{"formula": "In5As2Sb3", "sg": "Cm, monoclinic", "case": "(0 1 0) facet, 6.7 Å film", "xc": "HSE12", "calculated smallest direct gap [eV]": 1.334, "experimental value": "bulk InAs0.4Sb0.6 (alloy, F-43m): optical gap = 0.1 eV (298 K, approximate composition of gap minimum; may be raised by Moss-Burstein shift, optical absorption)"}
{"formula": "V2BiYO8", "sg": "I-4m2, tetragonal", "xc": "HSE12+SOC", "calculated smallest direct gap [eV]": 4.522, "experimental value": "Bi0.5Y0.5VO4 (alloy, I41/amd): band gap = 2.7 eV (diffuse reflectance onset)"}
{"formula": "SbGaS2Te", "sg": "Cc, monoclinic", "case": "(0 1 0) facet, 9.3 Å film", "xc": "DFT-HSE06", "calculated smallest direct gap [eV]": 1.584}
{"formula": "2H delafossite CuYO2", "case": "(11-20) facet, 5.3 Å film", "xc": "HISS", "calculated smallest direct gap [eV]": 3.710}